Calculated properties

At the HSE06 level, SiGeC₃ (Cm) shows a volume of 10.2 Å³/atom. According to r2SCAN, NbAu₄ (I4/m) (uniaxial strain ∥ [001]: -1.6%) has a volume of 17.4 Å³/atom. At the SCAN level, NaAlSe₂ (R-3m) shows a volume of 20.7 Å³/atom. As measured, NaAlSe2 (C2/c) has a volume of 24.88 Å³/atom (diffraction). At the TM level, K₄Na₄SOSe₂ (I4mm) (remark: doubtful: the cell isn't fully relaxed) shows a volume of 24.8 Å³/atom. At the N12 level, Ta₃W₅ (Pmm2) shows a volume of 16.7 Å³/atom. At the MACE-MPA-0 (machine-learned potential) level, FeSi₂ (iron disilicide) (Fm-3m) shows a volume of 13.1 Å³/atom. In experiments on FeSi2 (P4/mmm), the volume is 12.47 Å³/atom (diffraction). According to HISS, La₅AgS₈ (F-43m) has a volume of 30.4 Å³/atom. At the r2SCAN level, alpha-hafnium metal shows a volume of 22.3 Å³/atom. As measured, it has a volume of 22.38 Å³/atom (diffraction). According to LDA, rhombohedral boron nitride has a volume of 8.6 Å³/atom. When BN (F-43m) is measured, the volume is 5.91 Å³/atom (diffraction). According to PBEsol, In₂NAs (P3m1) has a volume of 21.2 Å³/atom. At the r2SCAN level, CaF2-type nickel disilicide ((110) in-plane biaxial strain of +0.75%) shows a volume of 13.1 Å³/atom. In experiments on unstrained NiSi2 (Fm-3m), the volume is 13.17 Å³/atom (diffraction). According to LDA, CaCu₂SiSe₄ (I-42m) has a volume of 21.9 Å³/atom. According to PBEsol, rhombohedral potassium metaniobate ((11-20) in-plane biaxial strain of +1%) has a volume of 13.0 Å³/atom. In experiments on unstrained KNbO3 (P4mm), the volume is 12.98 Å³/atom (diffraction). According to PET-MAD-S 1.6 (machine-learned potential), TaNi5 (F-43m) (-2.4% uniaxial strain along [111]) has a volume of 11.4 Å³/atom. At the PBEsol level, Ti₂GaSb₃ (P-4m2) shows a volume of 19.7 Å³/atom. According to r²SCAN+D3(BJ)-ATM, CsBi₂F₇ (Cmmm) has a volume of 19.5 Å³/atom. According to rigid-ion Morse (force field), Al₂O₃ (aluminum(III) oxide) (R3m) ((10-10) in-plane biaxial strain of +1.2%) has a volume of 8.9 Å³/atom. Experiment gives unstrained Al2O3 (R-3c) a volume of 8.50 Å³/atom (diffraction). According to LDA, Be₃CdZn₂Te₆ (P3m1) has a volume of 24.9 Å³/atom. According to r2SCAN, ordered Sn₀.₅Ge₂.₅C (R3m) ((0001) in-plane biaxial strain of +0.75%) has a volume of 19.0 Å³/atom. At the PBEsol level, Zn₄SSe₂Te (Cm) shows a volume of 22.8 Å³/atom. According to PBEsol+U, CoB2O4 (C2/c) (remark: not the ground state) has a volume of 7.6 Å³/atom. According to LDA, Sc₂NiGa (P4/mmm) has a volume of 16.1 Å³/atom. At the PBEsol level, ordered InAs₀.₂Sb₀.₈ (I-4m2) shows a volume of 33.3 Å³/atom. According to HSE06, Ag₅H₄F (R-3m) has a volume of 11.3 Å³/atom. At the SevenNet-0+D3(BJ) (machine-learned potential) level, In₇PAs₆ (R3m) (uniaxial strain ∥ [11-20]: +1%) shows a volume of 28.0 Å³/atom. At the AM05 level, Cu₂ZnZrS₂Te₂ (Fmm2) (under 4 GPa) shows a volume of 20.8 Å³/atom. At the HSE06 level, Co₂N (dicobalt nitride) (Pnnm) ((001) in-plane biaxial strain of +0.8%) shows a volume of 8.8 Å³/atom. In experiments on unstrained Co2N (Pnnm), the volume is 9.52 Å³/atom (diffraction). According to PBEsol, SrMgO₂ (P3₁21) has a volume of 15.2 Å³/atom. According to HSE06+D3(BJ), Zr₂SSeTe₂ (P3m1) (uniaxial strain ∥ [11-20]: +1.6%) has a volume of 25.5 Å³/atom. At the rVV10 level, ordered GaSe₀.₅S₀.₅ (P2/m) shows a volume of 24.2 Å³/atom. According to PBEsol, BaScNi₂Si₂ (P4mm) has a volume of 19.5 Å³/atom. At the HSE06 level, Hf2WN3 (Immm) shows a volume of 11.0 Å³/atom.